Computed values

Crystal & Symmetry & Case & expt. & Functional & Remark & Result \\
\hline
AuCu & No. 221 & - & AuCu (P4/mmm): volume = 14.39 Å³/atom (diffraction) & EAM (force field) & - & volume per atom 14 Å³ per atom \\
ordered Mg$_7$In$_{0.5}$Ga$_{0.5}$ & No. 123 & $\mathrm{Li_{Ga}}$, sublattice concentration 1/4 & - & hybrid DFT (HSE06) & doubtful & average DOS within approximately ±0.4 eV of the Fermi level 0.342 states/eV per atom \\
Zr3S3Se2Te & P3m1 & - & - & HSE06+D3(BJ) & - & elastic stiffness coefficient c$_{33}$ 60.00 GPa; elastic stiffness coefficient c$_{44}$ 17.88 GPa; Poisson's ratio from the Hill-averaged bulk and shear moduli 0.216 \\
Ca4SnP & P4/mmm & - & - & DFT (r2SCAN) & - & lattice constant a 5.073 Å; lattice constant c 7.193 Å \\
TaCo$_3$ & No. 139 & - & - & DFT (r2SCAN) & - & average DOS within approximately ±0.4 eV of the Fermi level 0.870 states/eV per atom; electron spin polarization in an energy window around E$_F$ -64.92 %; largest atomic spin magnetic moment 1.254 μB \\
ordered In$_{0.8}$Ga$_{0.2}$P$_{0.8}$As$_{0.2}$(100) surface & No. 44 & 8.2 Å thick & - & hybrid DFT (HSE06) & - & electron affinity χ 3.7 eV \\
Sc$_4$Rh$_2$Ga & No. 166 & $\mathrm{Zn_{Ga}}$, sublattice concentration 1/4 & - & optB86b-vdW & doubtful: it includes the strain energy of another functional's geometry & substitutional energy 0.6 eV \\
La$_2$RuPd(110) surface & No. 225 & 12.6 Å thick & - & hybrid DFT (HSE06) & - & average DOS within approximately ±0.2 eV of the Fermi level 0.540 states/eV per atom \\
cubic perovskite cesium strontium fluoride & - & $\mathrm{O_{F}}$, sublattice concentration 1/21 & - & RS-DDH & - & calculated widest band gap in the vicinity of the Fermi level 6.759 eV; calculated HOMO-LUMO gap 6.759 eV; net μ$_{spin}$ per cell 1 μB; largest atomic spin magnetic moment 0.929 μB \\
Ta3NbW4 & Pmmm & Sc substituting for Nb, 1 in 4 & - & DFT (PBEsol) & - & average DOS within approximately ±0.4 eV of the Fermi level 0.802 states/eV per atom \\
NbMoPd4 & Pmmm & - & - & PET-MAD-S 1.6 (machine-learned potential) & - & G$_{Hill}$ 80.62 GPa; Young's modulus E in the Hill approximation 212.4 GPa; Poisson's ratio from the Hill-averaged bulk and shear moduli 0.317; longitudinal wave velocity of the polycrystalline aggregate 5.192 km s⁻¹; S-wave velocity of the polycrystalline material 2.686 km s⁻¹; Debye temperature Θ$_D$ from the average sound velocity 361.2 K \\
Ga$_6$AlN$_7$ & No. 160 & - & - & DFT (PBEsol) & - & G$_{Hill}$ 107.3 GPa; Young's modulus E in the Hill approximation 270.9 GPa; elastic stiffness coefficient c$_{11}$ 366.2 GPa; elastic stiffness coefficient c$_{12}$ 118.1 GPa \\